Crystal; Symmetry; Case; Theory; Remark; Result; measured
CdZn₃S₃Se; R3m; -; r²SCAN+rVV10; -; directionally averaged hole effective mass (harmonic mean) 0.404 m_e; -
Si₃GeO₈; C2; -; PBEsol; -; "directionally averaged hole effective mass (harmonic mean) 2.370 m_e; ΔE_mix vs. P41212 SiO₂ and P41212 GeO₂ 6.795 meV per atom"; -
In₅GaP₃As₃; P31m; -; r2SCAN; -; "directionally averaged hole effective mass (harmonic mean) 0.127 m_e; ΔE_mix vs. P3m1 In₂PAs and P3m1 Ga₂PAs 13.49 meV per atom"; -
MoO₃-II; P2₁/m; freestanding sheet, 2 ML; vdW-DF-C09; -; directionally averaged hole effective mass (harmonic mean) 1.151 m_e; -
Sn₂S₃Se; Cm; -; rev-vdW-DF2; doubtful; directionally averaged hole effective mass (harmonic mean) 0.878 m_e; -
Cu₃BrI₂; Imm2; -; PW91; -; directionally averaged hole effective mass (harmonic mean) 0.407 m_e; -
MgLa₂O₄; I4/mmm; -; PBE+D3+U; doubtful; directionally averaged hole effective mass (harmonic mean) 1.761 m_e; -
Li₂CdSiO₄; Pmn2₁; -; LDA; -; directionally averaged hole effective mass (harmonic mean) 1.843 m_e; -
Sn₅ZnO₆; Pm; freestanding sheet, 1 ML; r2SCAN; -; directionally averaged hole effective mass (harmonic mean) 2.440 m_e; -
Zr₂Se₃S; Cm; -; r2SCAN; -; directionally averaged hole effective mass (harmonic mean) 0.427 m_e; -
MgZnGeO4; Imma; -; PBEsol; doubtful; directionally averaged hole effective mass (harmonic mean) 1.359 m_e; -
rhombohedral MoS₂; -; -; r²SCAN+rVV10; -; directionally averaged hole effective mass (harmonic mean) 0.643 m_e; MoS2 (2H, P63/mmc): hole mass = 0.8 m_e (in the basal plane, 20 K, ARPES)
WMoTe2Se2; Pm; -; PBE+D3(BJ); -; directionally averaged hole effective mass (harmonic mean) 1.428 m_e; -
InAl₃O₆; R3; -; LDA; -; directionally averaged hole effective mass (harmonic mean) 2.041 m_e; -
1T-HfSe2; P-3m1; sheet, 1 layer; LDA; -; directionally averaged hole effective mass (harmonic mean) 0.162 m_e; -
PbCd5Se2S3Te; Cm; -; PBE; doubtful; directionally averaged hole effective mass (harmonic mean) 0.727 m_e; -